## Pb2HfOS3 in Immm
HSE results
average volume per atom: 22.2 A^3/atom

## MgHgZn2Te4 in I-4
rev-vdW-DF2 results
average volume per atom: 32.2 A^3/atom

## monoclinic Sc3N2 in #12
HSE results
average volume per atom: 14.0 A^3/atom

## ZnSe in Fm-3m, +2% biaxial strain in the (001) plane
r²SCAN results
average volume per atom: 19.2 A^3/atom
measured: unstrained ZnSe (F-43m): volume 22.76 Å³/atom (diffraction)

## tetragonal LaP2O4I in #123
mBEEF results
remark: doubtful: it relaxed to a cell whose proportions differ from the given one's by over 8%
average volume per atom: 17.6 A^3/atom

## monoclinic MgGeP2O8 in #12
r2SCAN+D3(BJ)-ATM results
average volume per atom: 10.3 A^3/atom

## monoclinic Zr2RhGe in #11
SevenNet-0 (machine-learned potential) results
average volume per atom: 19.0 A^3/atom

## tetragonal ordered Hf0.5Ti0.5Sn2 in #97
HSE results
average volume per atom: 24.2 A^3/atom

## rhombohedral In4BPSb4 in #160
GGA-PBEsol results
average volume per atom: 29.9 A^3/atom

## tetragonal LaPtGe3 in #107
PET-OMAD-S (machine-learned potential) results
average volume per atom: 19.8 A^3/atom

## tetragonal Li2TlPO4 in #121, -0.5% uniaxial deformation along [100]
GGA-PBEsol results
average volume per atom: 12.3 A^3/atom

## hexagonal TiCu2Al in #194
GGA-PBEsol results
average volume per atom: 13.7 A^3/atom
measured: TiCu2Al (Fm-3m): volume 13.66 Å³/atom (diffraction)

## trigonal Ti5NbCN5 in #156
GGA-PBEsol results
average volume per atom: 9.6 A^3/atom

## hexagonal ZrTaSi in #189
MACE-MPA-0 (machine-learned potential) results
average volume per atom: 17.8 A^3/atom

## rhombohedral tantalum phosphide in #160
r²SCAN results
average volume per atom: 15.9 A^3/atom

## Mg2CuAlSe4 in I-42m, -3% biaxial strain in the (100) plane
r²SCAN results
average volume per atom: 23.3 A^3/atom